DFT results

* AlSc3YN5 (space group Cm, no. 8): DFT (LDA) (remark: doubtful: it includes the strain energy of another functional's geometry) formation energy per atom -2.28 eV per atom
* MoWSe4 (space group P-3m1, no. 164), (0001) in-plane biaxial strain of +3%, no out-of-plane cell relaxation: HSE06@PBE calculated lowest direct band-gap energy E_dir 1.610 eV; vs observed: unstrained MoWSe4 (alloy, P63/mmc): smallest direct gap = 1.56 eV (optical absorption at room temperature)
* BiAlSr2O6 (space group Fm-3m, no. 225): DFT-PBEsol (remark: doubtful: the gap is so narrow that the bands may be inverted) direction-averaged hole mass m_h (harmonic mean) 0.928 mₑ
* layered perovskite Sr2MoO4 (space group I4/mmm), -1.2% uniaxial strain along [110]: DFT-PBEsol mean lateral strain ε_lat 0.413 %
* GaInSe2, isolated sheet: DFT-PBE conduction-band effective mass 0.16 mₑ
* Zr2TiVSi4 (space group Pmmm): SCAN (remark: doubtful: it includes the strain energy of another functional's geometry) formation energy per atom -0.43 eV per atom
* AlGa3In2P6 (space group P3m1, no. 156): GFN1-xTB (tight binding) mean atomic volume 23.3 Å³ per atom
* Li4LaCaGe4 (space group C2/m, no. 12): PET-OMAD-S (machine-learned potential) mean atomic volume 19.8 Å³ per atom